First-principles data

CoNi2Si6 (Immm), (001)-plane biaxial strain: +0.75%; GFN1-xTB (tight binding); volume 14.5 Å³/atom
BaF4Sr (P4/mmm); GW (G0W0 from PBE); calculated band gap 9.57 eV
GePd4Si3 (R3), constrained to the Co4GeSi3 lattice; DFT (PBEsol); density of states within about 0.2 eV of the Fermi level 0.258 states/eV per atom
Mn2P2S3Se3 (Cm), (001)-plane biaxial strain: -1.5%; LDA+U; largest spin moment on one atom 4.274 μB [observed: unstrained MnPS1.5Se1.5 (alloy, layered rhombohedral, MnPSe3 type, R-3): ordered moment 4.37 μB (for Mn, 15 K, neutron magnetic PDF)]
BiO3Ru (R3c), (0001)-plane biaxial strain: -1.5%; DFT (PBE); volume 12.3 Å³/atom
Cu5O4Tl3 (Cm); DFT (PBEsol); formation energy -0.41 eV/atom
LaPdIn (P-62m); DFT (r2SCAN); calculated band gap 0.00 eV
Pt3S4Se4Sn (P2/m); rVV10; volume 21.6 Å³/atom
CN3V4 (P3m1), P = 4.5 GPa; optB88-vdW; volume 10.8 Å³/atom
GeO4Si (P6_3), (0001)-plane biaxial strain: -1.5%; HSEsol; calculated smallest direct gap 6.197 eV
HfSe2, sheet; LAK; electron effective mass 0.40 m_e
WMoSSe3 (P3m1); PBE+D3(BJ); calculated band gap 0.71 eV
BiSb3Te6, two-dimensional (2D) nanosheet; DFT (LDA); electron affinity 4.72 eV
Ca2O6TiZr (Pmm2); DFT (r2SCAN); calculated smallest direct gap 3.645 eV
NbO10Ta3 (Amm2), P = 3 GPa; PET-MAD-S 1.6 (machine-learned potential) (remark: without LO-TO splitting); highest zone-center phonon 1022 cm-1
HgSeSnTe (Pmm2), +1.5% strain applied along the [010] axis; PBE+D3(BJ); volume 27.7 Å³/atom
Ga3Ni2 (P-3m1); DFT (PBEsol); density of states within about 0.2 eV of the Fermi level 0.288 states/eV per atom
C5HfNb3W (R3m); MACE-MPA-0 (machine-learned potential) (remark: without LO-TO splitting); highest zone-center phonon 663 cm-1
tin disulfide (SnS2), two-dimensional (2D) nanosheet; DFT (LDA); electron affinity 5.41 eV
O6Sr2TiZr (I4/m), (110)-plane biaxial strain: +1.5%; DFT (PBEsol) (remark: doubtful); hole mass (harmonic mean over directions) 2.120 m_e
niobium oxytrichloride (NbOCl3) (P4_2/mnm), (001)-plane biaxial strain: -2.4%; r²SCAN+D3(BJ); strain normal to the (001) plane 0.189 %
In3GaSe3S (P3m1), -2.4% biaxial strain in the (0001) plane; PET-OMAD-S+D3(BJ) (machine-learned potential); energy relative to the unstrained cell 9.034 meV/atom; mean in-plane stress, positive in tension -2.450 GPa
CdO2Pb (P4mm); MACE-MPA-0+D3(BJ) (machine-learned potential); elastic constant C11 80.33 GPa; elastic constant C12 85.48 GPa; elastic constant C13 21.73 GPa; elastic constant C33 22.58 GPa; elastic constant C44 9.84 GPa
Cs4GaTaCl12 (R-3m); DFT (PBE) (remark: doubtful: it includes the strain energy of another functional's geometry); formation energy -1.67 eV/atom
Be3Ti (R-3m), uniaxially strained by +2.4% along [11-20], zero transverse strain; DFT (PBEsol); mean distance to the nearest neighbour 2.260 Å; shortest distance from Be to its first shell of neighbours 2.137 Å; longest distance from Be to its first shell of neighbours 2.292 Å
quartz (silica) (P3_221); DFT (LDA) (remark: doubtful); hole mass (harmonic mean over directions) 3.131 m_e
MoO4W (Cmmm), -1.5% strain applied along the [010] axis; RPBE (remark: doubtful: it includes the strain energy of another functional's geometry); energy relative to the unstrained cell 9.264 meV/atom
B3 silver chloride; B3LYP; calculated smallest direct gap 2.555 eV [observed: AgCl (Fm-3m): smallest direct gap 5.15 eV (single crystal, direct transition at zone centre)]
CdZn3O4 (Pm); DFT (PBE); formation energy -1.29 eV/atom
AlInN3Sc (Cm), Cm ordering, 57% unlike pairs; DFT (LDA); energy relative to the Cc order 6.010 meV/atom
Hf2TiVO8 (Cm); PW91; calculated band gap 0.57 eV
GeO6Ti2 (C222); DFT (r2SCAN) (remark: doubtful); formation energy -2.73 eV/atom